Simulation summary

tetragonal WOBr₄ (I4) by r2SCAN meta-GGA => ΔHf -1.01 eV per atom [observed: formation enthalpy = -551.5 kJ/mol (single crystal)]
hexagonal WTi₂Mg₂N₅ (P6₃/mmc) by r2SCAN meta-GGA => ΔHf -1.44 eV per atom
monoclinic TlSbSe₂ (P2₁/m) by r²SCAN+rVV10 => ΔHf -0.39 eV per atom
trigonal In₅ON₄ (P-3m1) by r2SCAN meta-GGA => ΔHf -0.32 eV per atom
orthorhombic TaHfB₂ (Amm2) by r2SCAN meta-GGA => ΔHf -0.83 eV per atom
BaZrTeO6 (P312) by PBE0 => ΔHf -2.42 eV per atom
ErTeI (Pmmn) by rev-vdW-DF2 => ΔHf -1.39 eV per atom
trigonal SOF₇B (P3m1) by HSE06+D3 => ΔHf -2.12 eV per atom
rhombohedral ScSbSe₃ (R3m) by r2SCAN meta-GGA => ΔHf -1.08 eV per atom
Zr2SiAsSe2 (P-4m2) by rev-vdW-DF2 => ΔHf -1.11 eV per atom
orthorhombic ScGd₃O₆ (Cmc2₁) by r2SCAN meta-GGA => ΔHf -3.71 eV per atom
tetragonal Hf₂Sb₃ (P4/nmm) by r²SCAN+rVV10 => ΔHf -0.45 eV per atom
tetragonal Al₂Rh₂Ru₂TiZr (I-42d) by HSE06 hybrid DFT => ΔHf -1.19 eV per atom
triclinic ordered Hf₀.₅Ti₀.₅O₂ (P-1) by r²SCAN+rVV10 => ΔHf -3.61 eV per atom [observed: HfTiO4 (orthorhombic alpha-PbO2 type, disordered, Pbcn): formation enthalpy = -2034 kJ/mol (powder, 298 K, oxide-melt solution calorimetry with tabulated oxide enthalpies)]
tetragonal MoAl₂N₄ (I-42d) by r2SCAN meta-GGA => ΔHf -0.94 eV per atom
SrTa2Si4O14 (Pc) by HSEsol => ΔHf -3.06 eV per atom
Ge2SeCl2 (R3m) by r²SCAN+D4 => ΔHf -0.56 eV per atom
orthorhombic Zr₄Sc₆MgLiN₁₂ (Fmm2) by r2SCAN meta-GGA => ΔHf -1.95 eV per atom
K5CuO2(O2) (Cccm) by r²SCAN+U => ΔHf -1.15 eV per atom
trigonal V₄CP₃ (P-3m1) by r2SCAN meta-GGA => ΔHf -0.74 eV per atom
TiO₂-II (Pbcn) by HSE06 hybrid DFT => ΔHf -3.18 eV per atom [observed: TiO2 (phase not stated): formation enthalpy = -944.7 kJ/mol (298 K)]
orthorhombic IrZr (Cmcm) by r2SCAN meta-GGA => ΔHf -0.97 eV per atom
hexagonal ZnAg₆Si (P-6m2) by r2SCAN meta-GGA => ΔHf 0.10 eV per atom
Mn3FeGe4 (R3) by r2SCAN meta-GGA => ΔHf -0.02 eV per atom